First-principles data

At the SevenNet-l3i5 (machine-learned potential) level, C1 Mo2 N3 Zr2 in Imm2 (+1% uniaxial strain parallel to [010]) shows a V/N of 12 Å3/atom.

At the MACE-MPA-0 (machine-learned potential) level, Cu1 Ge1 Ni6 in P-6m2 (+1% uniaxial strain parallel to [1-100]) shows a V/N of 11 Å3/atom.

According to PET-OMat-S+D3(BJ) (machine-learned potential), C28H12F4N4O2S2 in P-1 (external pressure of 4 GPa) has a V/N of 9 Å3/atom. Measurements on C28H12F4N4O2S2 (P-1) at ambient pressure find a volume of 11.58 Å³/atom (298 K, diffraction).

At the vdW-DF3-opt1 level, Hf1 Mn4 W1 in P-3m1 shows a V/N of 13 Å3/atom.

According to PET-OMAD-S (machine-learned potential), Ge1 Se2 Sn1 in Pmmm has a V/N of 24 Å3/atom.

According to rigid-ion Morse (force field), thortveitite-type Sc2Ge2O7 in C2/m (external pressure of 3 GPa) has a V/N of 12 Å3/atom.

At the SevenNet-0 (machine-learned potential) level, Pd8Zn3 in C2/m shows a V/N of 15 Å3/atom.

At the r²SCAN+rVV10 level, Pt1 S1 Se1 in P6_3mc shows a V/N of 21 Å3/atom.

At the MACE-MPA-0 (machine-learned potential) level, Mo2Cr3Fe in R-3m shows a V/N of 13 Å3/atom.

According to DFT-r2SCAN, Bi1 In1 La1 Se4 Tl1 in P2/m has a V/N of 31 Å3/atom.

According to PET-MAD-S 1.6 (machine-learned potential), Pb3 S1 Se2 in P-3m1 (biaxially strained by -1.5% in the (0001) plane) has a V/N of 28 Å3/atom.

At the DFT-PBEsol level, CuCoAl2 in P4/mmm shows a V/N of 12 Å3/atom.

According to DFT-r2SCAN, Ta3Ga4 in Immm has a V/N of 16 Å3/atom.

At the OFR2 level, In1 Ni5 P1 in P4/mmm shows a V/N of 12 Å3/atom.

According to EAM (force field), Co2Pt2Ni in Imm2 has a V/N of 12 Å3/atom.

According to SevenNet-0 (machine-learned potential), NbMo3CN3 in P3m1 has a V/N of 11 Å3/atom.